Computed values

InGa3Se4Te2 [Cm]; r2SCAN; hole eff. mass (directional harmonic avg.): 0.789 m0
Eu₃SnZnTe₅ [R3m, no. 160], at 0.5 GPa; PBEsol; average volume per atom: 30 Å3/atom
Cd₂BO₃F [R-3c, no. 167]; PBEsol; G_H: 8.78 GPa; VRH Young's modulus: 25.23 GPa; stiffness matrix element C11: 116.4 GPa; stiffness matrix element C12: 68.28 GPa; stiffness matrix element C13: 55.89 GPa
PuMn₂ [P6₃/mmc, no. 194]; LDA (remark: doubtful); average volume per atom: 13 Å3/atom [experimental value: PuMn2 (Fd-3m): volume 16.14 Å³/atom (diffraction)]
GeSc₂S₄ [C2/m, no. 12]; r2SCAN; ρ: 3.189 g/cm^3; ⟨d_NN⟩: 2.556 angstrom; lattice parameter along the a axis: 13.97 angstrom; lattice constant b: 3.732 angstrom; lattice constant c: 6.456 angstrom; interaxial angle β in the conventional cell: 115.9 °
CoNi₂Si₂ [I4/mmm, no. 139]; SevenNet-0 (machine-learned potential) (remark: without LO-TO splitting); top zone-centre optical mode: 598 cm-1
MgCdCo₂O₄ [Cmmm, no. 65]; PBEsol; magnetic moment: 0.7 μB/atom
Li₂HgGeS₂Se₂ [Fmm2, no. 42], on the lattice of Li2HgSiS2Se2; HSE06; computed lowest direct bandgap: 2.227 eV; G_H: 17.96 GPa; VRH Young's modulus: 47.50 GPa; VRH Poisson's ratio: 0.322; polycrystalline longitudinal sound velocity: 3.798 km s⁻¹; transverse elastic wave velocity in the polycrystal: 1.946 km s⁻¹
Ta₄MoSi₃C₈ [P3m1, no. 156]; PBEsol; E_f: 0.1 eV/atom
CsPbBr₃ [P4/mbm, no. 127], -2% uniaxial strain along [100]; HSE06; average volume per atom: 41 Å3/atom [experimental value: unstrained CsPbBr3 (Pnma): volume 39.66 Å³/atom (293 K, diffraction)]
Nb₂Ti₃V₄ [P-3m1, no. 164], -1% biaxial strain in the (0001) plane; AM05; computed E_gap: 0.0 eV
Mg₂AsN₃ [Cmc2₁, no. 36], +3.38% shear strain between [100] and [001]; rev-vdW-DF2; computed lowest direct bandgap: 2.975 eV
Ti₂Ga [Cmcm, no. 63], +3% shear strain between [001] and [100]; r2SCAN; ⟨d_NN⟩: 2.718 angstrom; minimum distance from Ti to its nearest neighbors: 2.705 angstrom; largest Ti–ligand distance in the first coordination shell: 3.034 angstrom
MoCrSb₄ [Cm, no. 8], +1.2% biaxial strain in the (001) plane; HISS; density of states within about 0.4 eV of the Fermi energy: 0.284 states/eV per atom; maximum local spin moment: 3.719 μ_B
LuCr₂AlO₆ [R3, no. 146]; PBEsol+DMFT; largest long-lived d-shell local moment in the paramagnetic state: 2.919 μ_B; max. d-shell μ_inst: 3.061 μ_B
BaSrLiRuO₆ [F-43m, no. 216]; HSE06; density of states within about 0.2 eV of the Fermi energy: 0.462 states/eV per atom; G_H: 42.15 GPa; VRH Young's modulus: 110.6 GPa; stiffness matrix element C11: 128.6 GPa; stiffness matrix element C12: 82.81 GPa; stiffness matrix element C44: 63.40 GPa
Cd₂Hg₂ZnSe₅ [I-4m2, no. 119]; PBEsol (remark: without LO-TO splitting); top zone-centre optical mode: 201 cm-1
L12 PtNi3 [Pm-3m]; PBEsol; lattice parameter along the a axis: 3.599 angstrom; ρ: 13.22 g/cm^3; ⟨d_NN⟩: 2.545 angstrom; minimum distance from Ni to its nearest neighbors: 2.545 angstrom; largest Ni–ligand distance in the first coordination shell: 2.545 angstrom [experimental value: a = 3.646 Å (295 K)]
Zr₃Ru₂Pt [P4/mmm, no. 123]; MACE-MPA-0 (machine-learned potential); incompressibility: 176 GPa
C₄H₅N₃O₂ [P1, no. 1], at 6 GPa; HSE06+D3(BJ) (remark: without LO-TO splitting); top zone-centre optical mode: 3307 cm-1
RbAgSiCl₆ [P312, no. 149], at 1 GPa; SevenNet-l3i5 (machine-learned potential); average volume per atom: 28 Å3/atom
CaTiIrAl [P-42m, no. 111]; PBEsol; energy relative to the F-43m ordering: 74.15 meV atom⁻¹
La3Sb2Te [P-3m1]; PBEsol; computed E_gap: 0.0 eV
CaRuC [P4/nmm, no. 129]; r2SCAN; average volume per atom: 19 Å3/atom